First-principles data

CaFeO₂(OH) (space group P-3m1, no. 164)
functional: r²SCAN+rVV10
average volume per atom: 11 Å^3/atom

niobium vanadium cobalt antimonide NbVCo₂Sb₂ (space group I-42d, no. 122)
functional: DFT-PBE
average volume per atom: 17 Å^3/atom

BaSiF6 (space group R-3)
functional: DFT-r2SCAN
average volume per atom: 13 Å^3/atom
lab value: BaSiF6 (R-3m): volume = 13.08 Å³/atom (diffraction)

KAsF₆ (space group P-31c, no. 163)
functional: DFT-HSE06
average volume per atom: 18 Å^3/atom
lab value: KAsF6 (R-3): volume = 14.17 Å³/atom (291 K, diffraction)

Pd₂IBrCl₂ (space group Pc, no. 7)
functional: r²SCAN+rVV10
average volume per atom: 26 Å^3/atom

sodium chromium bromide Na₅CrBr₈ (space group Cmmm, no. 65)
functional: r²SCAN+rVV10
average volume per atom: 28 Å^3/atom

LaNi4C (space group P6/mmm)
functional: DFT-r2SCAN
average volume per atom: 13 Å^3/atom

tungsten telluride WTe₂ (space group Pnma, no. 62)
functional: DFT-r2SCAN
average volume per atom: 28 Å^3/atom

U₇As₂N₁₀ (space group P-3m1, no. 164)
functional: DFT-r2SCAN
average volume per atom: 15 Å^3/atom

Ba₃SiTeS₄ (space group Pnma, no. 62)
functional: HSEsol
average volume per atom: 28 Å^3/atom

Ag2Th2O5 (space group C2/m)
functional: r²SCAN+rVV10
average volume per atom: 18 Å^3/atom

lithium iron oxide Li₂FeO₃ (space group Fdd2, no. 43)
functional: r²SCAN+U
average volume per atom: 9 Å^3/atom

Tb₃TiBi₅ intermetallic (space group Pbcm, no. 57)
functional: r²SCAN+rVV10
average volume per atom: 29 Å^3/atom

Sc3RhN (space group P4/nmm)
functional: DFT-r2SCAN
average volume per atom: 16 Å^3/atom

calcium chromium arsenide Ca₂CrAs₂ (space group Ibam, no. 72)
functional: DFT-r2SCAN
average volume per atom: 24 Å^3/atom

KAu₂Zn₂ intermetallic (space group P-3m1, no. 164)
functional: DFT-r2SCAN
average volume per atom: 25 Å^3/atom

MgZnSeS (space group I2₁2₁2₁, no. 24)
functional: r²SCANh
average volume per atom: 23 Å^3/atom

RbLiSe (space group P4/nmm)
functional: DFT-r2SCAN
average volume per atom: 27 Å^3/atom

RbPdF3 (space group Pm-3m)
functional: DFT-HSE06
average volume per atom: 16 Å^3/atom

manganese bismuth antimonide Mn₄Bi₃Sb (space group P-6m2, no. 187)
functional: DFT-r2SCAN
average volume per atom: 24 Å^3/atom

sodium tin nitride NaSnN (space group P6₃mc, no. 186)
functional: DFT-r2SCAN
average volume per atom: 18 Å^3/atom
lab value: volume = 17.44 Å³/atom (220 K, diffraction)

BaZnOSe (space group P6₃mc, no. 186)
functional: DFT-r2SCAN
average volume per atom: 23 Å^3/atom

cesium lead fluoride Cs₂PbF₆ (space group P-3m1, no. 164)
functional: DFT-PBE
average volume per atom: 22 Å^3/atom

cubic PbVO3 (space group Pm-3m)
functional: DFT-r2SCAN
average volume per atom: 12 Å^3/atom
lab value: PbVO3 (P4mm): volume = 13.53 Å³/atom (300 K, diffraction)

rubidium chromium hydride RbCrH₄ (space group C2/m, no. 12)
functional: r²SCAN+rVV10
average volume per atom: 15 Å^3/atom

(H3O)CoCl3 (space group P63)
functional: DFT-r2SCAN
average volume per atom: 16 Å^3/atom

KMn₂O(BO₃) (space group C2, no. 5)
functional: r²SCAN+U
average volume per atom: 16 Å^3/atom

tantalum selenide Ta₂Se (space group P4/nmm, no. 129)
functional: vdW-DF-cx
average volume per atom: 18 Å^3/atom
lab value: volume = 18.67 Å³/atom (diffraction)

K2CuAuCl6 (space group P21/c)
functional: HSEsol
average volume per atom: 26 Å^3/atom

BAsO3 (space group R3)
functional: DFT-r2SCAN
average volume per atom: 19 Å^3/atom

potassium silver bromide KAgBr₄ (space group P2₁/c, no. 14)
functional: r²SCAN+rVV10
average volume per atom: 31 Å^3/atom

cesium barium gallium telluride CsBa₂GaTe₄ (space group I-42m, no. 121)
functional: DFT-r2SCAN
average volume per atom: 39 Å^3/atom